Computed values

Measurements on Bi4Te3 (R-3m) find a volume of 34.22 Å³/atom (diffraction). When Bi$_{4}$Te$_{3}$ in #12 is calculated with GGA-PBEsol, the volume is 33.8 Å3/atom. When Sr$_{3}$AsBi in #59 is calculated with GGA-PBEsol, the aggregate shear-wave velocity V$_{S}$ is 1.980 km/s and the Θ$_{D}$ (elastic) is 199.7 K. When K$_{5}$AuI$_{4}$ in #139 is calculated with LDA (remark: doubtful: it includes the strain energy of another functional's geometry), the formation enthalpy is -1.45 eV/atom. Measurements on SiC (4H, P63mc) find a band gap of 3.26 eV (below 5 K). We ran r²SCAN on SiC in Cmc21 and found that its calculated band-gap energy is 2.39 eV. We ran HSE06 on a neutral Zr-site vacancy (V$_\text{Zr}$) (17-fold site) in Zr$_{5}$Pb$_{3}$P in #193 (pure-element reservoirs, 36-atom supercell) (remark: doubtful: it includes the strain energy of another functional's geometry) and found that its energy of formation is 2.87 eV. We ran HISS on an Au substitutional on Cu (Au$_\text{Cu}$) (4-fold site) in Y$_{2}$Cu$_{2}$O$_{5}$ in #62 (substituted fraction x = 1/8) and found that its calculated widest DOS gap near the Fermi level E$_{F}$ is 2.544 eV and its calculated E$_{gap}$ (HOMO-LUMO) is 0.063 eV. We ran HSE06 on a Pd$_{4}$BiAs$_{3}$(010) slab in #44 (film 12.0 angstroms in thickness) and found that its E$_{vac}$ − E$_{F}$ is 5.14 eV. When a BaIn$_{2}$Te$_{4}$(101) slab in #125 (film 5.4 angstroms in thickness) is calculated with GGA-PBEsol, the specific surface energy is 0.25 J m⁻².